1. ThCaRb2Se4 in P2/m, neutral V_Rb (site 1 of 2), 32-atom cell: HSE06 calculated largest gap near E_F 2.951 eV, calculated highest occupied to lowest unoccupied eigenvalue gap 0.000 eV
2. Al2BAs3 in I-4m2: revTPSS calculated largest gap near E_F 0.862 eV, calculated highest occupied to lowest unoccupied eigenvalue gap 0.862 eV
3. Sc7YN8 in Fm-3m, neutral Y_Sc (site 1 of 2), 32-atom cell: r²SCAN+D3(BJ)-ATM calculated largest gap near E_F 0.298 eV, calculated highest occupied to lowest unoccupied eigenvalue gap 0.298 eV
4. Sr3Ti2SnO9 in P-3m1, neutral Sn-on-Ti antisite, 30-atom cell: r2SCAN calculated largest gap near E_F 3.066 eV, calculated highest occupied to lowest unoccupied eigenvalue gap 3.066 eV
5. AlGa3PSb3 in Pmm2, Cd_Al, 1 in 4: HSE06 calculated largest gap near E_F 0.519 eV, calculated highest occupied to lowest unoccupied eigenvalue gap 0.000 eV
6. ZrLa2O5 in Cmcm: HSE06 calculated largest gap near E_F 5.093 eV, calculated highest occupied to lowest unoccupied eigenvalue gap 5.093 eV
7. Si2GeSn in P1, Mg_Sn (next to 4 Si), 1 in 8: HSE06 calculated largest gap near E_F 0.456 eV
8. Al2Ru in I4/mmm, Pb_Ru, 1 in 16: HISS+SOC calculated largest gap near E_F 0.580 eV, calculated highest occupied to lowest unoccupied eigenvalue gap 0.000 eV; vs experiment: undoped Al2Ru (Fddd): band gap = 0.3 eV (polycrystal, 95% dense, Arrhenius fit of resistivity above 500 K)
9. CdAt3 in C2: HLE17 calculated largest gap near E_F 1.750 eV, calculated highest occupied to lowest unoccupied eigenvalue gap 1.750 eV
10. AuZn4P7 in P1, far pair: N12-SX calculated largest gap near E_F 0.615 eV, calculated highest occupied to lowest unoccupied eigenvalue gap 0.615 eV
11. chalcopyrite copper aluminium diselenide: DD-RSH-CAM calculated largest gap near E_F 2.916 eV, calculated highest occupied to lowest unoccupied eigenvalue gap 2.916 eV; vs experiment: band gap = 2.72 eV (298 K, direct)
12. La2GeMoO8 in I-4: DD-RSH-CAM calculated largest gap near E_F 5.182 eV, calculated highest occupied to lowest unoccupied eigenvalue gap 5.182 eV